First-principles data

Formula	Symmetry	Method	Remark	Cell volume per atom [Å³ per atom]	experiment
Ba3CaTe4	Cmmm	HSE	-	41	-
Ca2O8Ti3	C2/m, no. 12	r2SCAN+D3(BJ)	-	12	-
Cs2F4Hg	I4/mmm, no. 139	SevenNet-l3i5 (machine-learned potential)	-	24	-
As3Cs2Na8PRb2	Fmm2, no. 42	r²SCAN	-	32	-
YScCu2O2Se2	P4mm	r²SCAN	-	16	-
Cd3Mg2SSe4	Cm, no. 8	PET-MAD-S 1.6 (machine-learned potential)	-	27	-
MgSc5Se6	C2/m, no. 12	r²SCAN	-	20	-
La3ZnIn2	P4/mmm	r²SCAN	-	29	-
CuC4N2H4Cl2	C2/m, no. 12	r2SCAN+D3(BJ)	-	11	volume = 11.66 Å³/atom (293 K, diffraction)
AuMg4O5	I4/m, no. 87	GGA-PBEsol	-	10	-
GeNiPt5Si2	I-4m2, no. 119	GGA-PBEsol	-	15	-
Hf2NbSi4Ta3W2	Pm, no. 6	PET-OMAD-S (machine-learned potential)	-	16	-
Y3Sc3SiSe3S2	P1	PET-MAD-S 1.6 (machine-learned potential)	-	21	-
AlGaI2S2	Pc, no. 7	PET-OMat-S+D3(BJ) (machine-learned potential)	-	29	-
H3LiNi	R-3m, no. 166	GGA-PBEsol	-	7	-
Al2Ga2Se4TeS	P1	HSE	-	28	-
K2SiP2	Ibam	MACE-MPA-0+D3(BJ) (machine-learned potential)	-	26	-
Ge2NbSiTi3Zr2	Amm2, no. 38	GGA-PBEsol	-	17	-
GeMnNi4	C2/m, no. 12	GGA-PBEsol	-	11	-
Br6PbRbTl	P312, no. 149	HSE	-	41	-
Au5Cr3	Cmmm, no. 65	HSE	not the ground state	17	-
ScSbO4	Cmmm	GGA-PBEsol	-	12	-
AsP3Pd2Sr	Imm2, no. 44	r²SCAN	-	20	-
CoK4P2	R-3m, no. 166	MACE-MPA-0 (machine-learned potential)	-	34	-
Bi3Ca2	C2/m, no. 12	PET-OMat-S (machine-learned potential)	-	33	-
ordered CdAs1.25P0.75	P1, no. 1	GGA-PBEsol	-	26	-
Au3Pd	P63/mmc, no. 194	EAM (force field)	-	16	-
DyAl3	Pm-3m	r²SCAN	-	19	-
SiZr2	P-62m, no. 189	PET-OMAD-S (machine-learned potential)	-	19	SiZr2 (I4/mcm): volume = 19.29 Å³/atom (diffraction)
Ca8As4BrClI2	P2/m	r²SCAN	-	29	-
YRhNiB2C	I-4m2	GGA-PBEsol	-	11	-
KLa2MnO5	Immm, no. 71	GGA-PBEsol	-	15	-